First-principles data

ScZn2(11-20) surface (P6/mmm), slab thickness = 8.6 Å; PBEsol; WF 4.30 eV
V2CoPd (P4/mmm), (110) surface, 3.7 Å film; HSE06; WF 4.42 eV
MoSiV(10-10) surface (P-62m), slab thickness = 23.0 Å; LDA; WF 4.96 eV
MoS2Se2Ta (P2/m), ultrathin sheet, 2-layer slab; N12; WF 5.17 eV
AuZnZr2(110) surface (P4/mmm), slab thickness = 4.4 Å; r2SCAN; WF 3.82 eV
Al2Hf6N(111) surface (Fm-3m), slab thickness = 5.0 Å; r2SCAN; WF 4.29 eV
Sr3Cu2Ga7 (C2/m), (100) surface, 9.1 Å film; r2SCAN; WF 3.11 eV
Te2Ti (R-3m), ultrathin sheet, 2-layer slab; LDA; WF 5.17 eV; vs experiment: Te2Ti (1T-CdI2 type, P-3m1): work function 5.5 eV ((001) face, very-low-energy electron diffraction)
Zr6N2O (Pnnm), (001) surface, 19.5 Å film; vdW-DF2; WF 3.49 eV
BrISc (P21/m), ultrathin sheet, layer number N = 1; LDA; WF 3.42 eV
BiNiZr (Cmcm), ultrathin sheet, 2-layer slab; r2SCAN+D3(BJ); WF 4.20 eV
CoPt3, (111) film, about 11 Å thick; LDA; WF 5.78 eV
Ni3Si4 (C2/m), (001) surface, 13.5 Å film; PBEsol; WF 4.52 eV
CuFePd2(110) surface (P4/mmm), slab thickness = 3.8 Å; PBEsol; WF 4.92 eV
NbNi2(10-10) surface (P63/mmc), slab thickness = 8.2 Å; PBEsol; WF 4.39 eV
AsIn2Sb(010) surface (C2/m), slab thickness = 10.1 Å; PBEsol; WF 4.49 eV